Simulation summary

compound, symmetry, case, expt., functional, remark, result
hexagonal Nb2GaC (niobium gallium carbide), P63/mmc, "(10-10) surface plane, 10.7 Å film", -, MACE-MPA-0 (machine-learned potential), -, γ_surf 2.32 J/m^2
tetragonal Al3PAs2(100) surface, I-4m2, 9.9 Å film, -, r²SCAN, -, VBM depth below vacuum 5.69 eV
Ni2AlAs, Pmn21, -, -, MACE-MPA-0 (machine-learned potential), -, volume 13.5 Å^3/atom
D019 Ti3Sn, P63/mmc, "(0001) surface, 4.7 Å film", -, GGA-PBEsol, -, γ_surf 1.70 J/m^2
rock-salt SrTe, Fm-3m, "As substituting for Te, 1 in 16", -, GGA-PBE, doubtful, cell spin magnetic moment 0.250 Bohr magnetons; largest local magnetic moment (spin contribution) 0.129 Bohr magnetons
monoclinic MoSSe, Pm, "freestanding sheet, 1 layer", -, PBE+D3(BJ), -, harmonic mean of the directional hole effective masses 0.670 m₀
InAlP2, P3m1, "(11-20) surface, 18.0 Å film", -, HSE06@PBE, -, electron affinity 3.67 eV
Ni (nickel), -, -, "shear modulus 75.8 GPa (293 K), Young's modulus 214 GPa (293 K), C11 246.5 GPa (fcc), C12 143.2 GPa (single crystal, 303 K, rectangular parallelepiped resonance)", GGA-PBE, -, N(E) within ~0.4 eV of EF 1.548 states/eV per atom; spin polarisation in the vicinity of the Fermi level -68.82 %; G_Hill 93.84 GPa; E_VRH 242.9 GPa; C11 275.3 GPa; C12 157.5 GPa